Calculated properties

Within PBEsol, silver tantalate (AgTaO3) (Pm-3m) (-2% biaxial strain in the (001) plane) is found to have an average electron effective mass of 0.32 m_e.
Within LDA, IrBa2O4 (I4/mmm) is found to have a lowest Γ-point phonon frequency excluding acoustic modes (imaginary reported as negative) of 99.06 cm^-1.
Within PBE, cerium hexaboride (CeB6) (Pm-3m) (+0.5% uniaxial strain along [111]) is found to have a net spin moment of 0.11 μB per atom.
InBa2SbSe5 (Cmc21) (+1.5% biaxial strain in the (001) plane) was studied in CHGNet 0.3.0 (machine-learned potential), where its elastic strain energy equals 0.777 meV/atom and its average of the two in-plane principal stresses (tension taken as positive) equals 0.263 GPa.
CdI2-type iron diiodide (-3% biaxial strain in the (0001) plane) was studied in rev-vdW-DF2, where its out-of-plane strain normal to (0001) equals 1.808 %.
Within EAM (force field), B2 nickel monoaluminide (remark: without LO-TO splitting) is found to have a highest optical phonon frequency at Γ of 323 cm^-1.
Within PBEsol, Al4PAs3 (P-43m) is found to have an a-axis length of 5.627 Å, a density of 3.389 g/cm3, an average distance from each atom to its closest neighbor of 2.415 Å, a shortest center-to-vertex distance in the Al coordination polyhedron of 2.393 Å and a longest center-to-vertex distance in the Al coordination polyhedron of 2.451 Å.
Zn2Ag2LaNa (Cm) was studied in PBEsol, where its mean atomic volume equals 21.3 Å³ per atom.
Within LAK, Ir3PdGe4 (Pm) (remark: doubtful: it includes the strain energy of another functional's geometry) is found to have a formation energy of -0.36 eV per atom.
Al4As3Sb (R3m) (+3.6% biaxial strain in the (10-10) plane) was studied in PBE, where its harmonic mean of the directional hole effective masses equals 0.220 m_e.
Within r²SCAN+D3(BJ), delafossite copper aluminum dioxide (R-3m) is found to have a theoretical minimum direct band gap of 2.930 eV.
Within PBE, Al7P4As3 (R3m) (R3m order with 43% unlike pairs) is found to have a theoretical band gap of 1.39 eV.
Ga2NAs (P3m1) (at 5 GPa) was studied in PBEsol, where its DOS within ~0.2 eV of EF equals 0.135 states/eV per atom.
Th5Sb3 (P63/mcm) was studied in PBEsol, where its DOS within ~0.4 eV of EF equals 1.113 states/eV per atom.
Within PBE, Co4Mn3WP4 (Pm) is found to have a net spin moment of 0.84 μB per atom.
Within LDA, Al3GaY2N6 (Cm) (remark: doubtful: it includes the strain energy of another functional's geometry) is found to have a formation energy of -1.50 eV per atom.
Within PBEsol, zinc germanium diarsenide (ZnGeAs2) (R3m) is found to have a mean atomic volume of 22.6 Å³ per atom. As measured, ZnGeAs2 (I-42d) has a volume of 22.40 Å³/atom (diffraction).
filled skutterudite Fe4LaP12 was studied in PBE, where its a-axis length equals 7.828 Å, its density equals 5.081 g/cm3 and its average distance from each atom to its closest neighbor equals 2.296 Å. In experiments on it, a = 7.832 Å (powder) and the density is 5.08 g/cm³ (X-ray density, X-ray diffraction).
Within r²SCAN+rVV10, ZrCu (Pm-3m) is found to have a bulk modulus of 130 GPa. Measurements on ZrCu (amorphous) find a bulk modulus of 101.2 GPa (metallic glass).
RuLaCa2O6 (R-3) was studied in HSE06@PBE, where its largest local magnetic moment (spin contribution) equals 2.009 μ_B.
BaSr3HF7 (Amm2) was studied in SevenNet-0 (machine-learned potential), where its bulk modulus equals 55 GPa.
PtNbTe4 (P2/m) was studied in r²SCAN, where its DOS within ~0.2 eV of EF equals 0.619 states/eV per atom.
A sheet of WSSe (+2% uniaxial strain in its plane, at right angles to a shortest lattice vector) was studied in PBE0@PBE, where its theoretical band gap equals 2.80 eV.
nickel phosphorus triselenide (NiPSe3) (R3) (-1.5% biaxial strain in the (0001) plane) was studied in r²SCAN+rVV10, where its mean atomic volume equals 21.0 Å³ per atom.
Within LDA, PbZnS2 (R3m) is found to have a theoretical band gap of 0.62 eV.
Within PBE+U, Fe2GeO (Cmmm) (remark: doubtful: it relaxed to a cell whose proportions differ from the given one's by over 8%) is found to have a net spin moment of 1.83 μB per atom.
Within r²SCAN, tungsten(IV) sulfide (WS2) (P63/mmc) (-0.5% biaxial strain in the (0001) plane) is found to have a theoretical minimum direct band gap of 1.993 eV. In the lab, WS2 (P63/mmc) shows a smallest direct gap of 1.97 eV (roughly, as the A exciton's energy, at an unstated temperature, by spectroscopic ellipsometry, on exfoliated multilayer flakes).
Within PBEsol, bismuth iron oxide (BiFeO3) (R3c) (spins alternating (0001) planes) (remark: doubtful) is found to have an energy difference E − E(FM start) of -275.5 meV per Fe atom.
Within MACE-MPA-0 (machine-learned potential), Cu6B2C3O3 (Pmm2) is found to have a mean atomic volume of 10.6 Å³ per atom.
TiCo2Al (P4/mmm) was studied in r²SCAN, where its polycrystalline P-wave velocity equals 7.078 km/s, its isotropic aggregate VS equals 4.148 km/s and its θD from the mean sound velocity equals 593.4 K.
rock-salt hafnium(III) nitride was studied in PBE, where its bulk modulus equals 270 GPa. In experiments on it, the bulk modulus is 306 GPa (rock salt).
ZrO2 (P42/nmc) (-1% biaxial strain in the (110) plane) was studied in PBEsol, where its out-of-plane strain normal to (110) equals 0.413 %.